Computed values

Compound; Space group; System; Theory; Result; experiment
TiNiGe half-Heusler; -; uniaxial strain ∥ [111]: +2.4%; HSE06 hybrid DFT; "lattice constant a 5.629 Å; mass per unit volume 6.675 g/cm3; mean nearest-neighbour distance 2.425 Å; shortest bond length from Ni to its first coordination sphere 2.424 Å; maximum first-shell bond length around nickel 2.479 Å; strain averaged over the two transverse directions -0.534 %"; unstrained TiNiGe (NiTiSi type, Pnma): density 7.11 g/cm³ (293 K, X-ray density, X-ray diffraction)
RbLiMoO4; P31c; -; HSE06 hybrid DFT; "lattice constant a 5.580 Å; unit-cell edge length c 9.583 Å; mass per unit volume 3.243 g/cm3; mean nearest-neighbour distance 1.951 Å; shortest bond length from Li to its first coordination sphere 1.932 Å; maximum first-shell bond length around lithium 1.947 Å"; -
ordered ZrS1.5Se0.5; Fmm2, #42; at 8 GPa; rVV10; "lattice constant a 6.104 Å; b lattice parameter 9.030 Å; unit-cell edge length c 7.908 Å; mass per unit volume 5.450 g/cm3; mean nearest-neighbour distance 2.528 Å; shortest bond length from Se to its first coordination sphere 2.378 Å"; -
BaPtBiO6; P312; -; r2SCAN meta-GGA; "lattice constant a 5.458 Å; unit-cell edge length c 5.754 Å; mass per unit volume 7.130 g/cm3; mean nearest-neighbour distance 2.075 Å"; -
LuVO3; Pnma, #62; at 10 GPa; r2SCAN meta-GGA; "lattice constant a 5.589 Å; b lattice parameter 7.361 Å; unit-cell edge length c 5.094 Å; mass per unit volume 8.682 g/cm3; mean nearest-neighbour distance 1.998 Å; shortest bond length from Lu to its first coordination sphere 2.156 Å"; LuVO3 (Pnma): a = 5.561 Å (quoted experimental value, on the paper's own axes)
N; Pa-3; -; r2SCAN+D3(BJ); "lattice constant a 5.406 Å; mass per unit volume 1.178 g/cm3; mean nearest-neighbour distance 1.106 Å"; a = 5.67 Å (α, cubic), density 1035 kg/m³ (solid, solid at low temperature)
HfZrSeO5; Pm, #6; uniaxial strain ∥ [010]: -0.5%; HSE06+D3; "lattice constant a 4.048 Å; b lattice parameter 3.258 Å; unit-cell edge length c 8.162 Å; mass per unit volume 6.643 g/cm3; mean nearest-neighbour distance 1.909 Å; shortest bond length from Hf to its first coordination sphere 2.132 Å"; -
CuMnO2; P-1, #2; -2% (001) biaxial strain; r2SCAN meta-GGA; "lattice constant a 2.821 Å; b lattice parameter 3.067 Å; unit-cell edge length c 5.940 Å; mass per unit volume 5.612 g/cm3; mean nearest-neighbour distance 1.855 Å; shortest bond length from Mn to its first coordination sphere 1.912 Å"; "CuMnO2 (P-1): a = 2.88 Å (2 K, neutron powder diffraction, on the paper's own axes); unstrained CuMnO2 (crednerite, C2/m): density 5.3 g/cm³"
K2NaLaF6; I4/m, #87; -0.75% (001) biaxial strain; HSE06 hybrid DFT; "lattice constant a 6.252 Å; unit-cell edge length c 9.187 Å; mass per unit volume 3.275 g/cm3; mean nearest-neighbour distance 2.393 Å; shortest bond length from K to its first coordination sphere 2.766 Å; maximum first-shell bond length around potassium 2.766 Å"; -
C6F15P; R-3; at 1.5 GPa; HSE06+D3; "lattice constant a 13.11 Å; unit-cell edge length c 10.27 Å; mass per unit volume 2.527 g/cm3; mean nearest-neighbour distance 1.364 Å; shortest bond length from C to its first coordination sphere 1.328 Å; maximum first-shell bond length around carbon 1.354 Å"; C6F15P (R-3) at ambient pressure: a = 13.459, c = 10.811 Å (100 K, diffraction)
TiMo4; C2/m, #12; +1% (010) biaxial strain; r2SCAN meta-GGA; "lattice constant a 13.01 Å; b lattice parameter 4.384 Å; unit-cell edge length c 2.804 Å; mass per unit volume 9.050 g/cm3; mean nearest-neighbour distance 2.690 Å; shortest bond length from Ti to its first coordination sphere 2.731 Å"; -
Fe2Pt; C2/m; -; GGA-PBEsol; "lattice constant a 8.958 Å; b lattice parameter 2.764 Å; unit-cell edge length c 6.637 Å; mass per unit volume 13.27 g/cm3; mean nearest-neighbour distance 2.494 Å; lattice parameter β (conventional cell) 110.9 deg"; -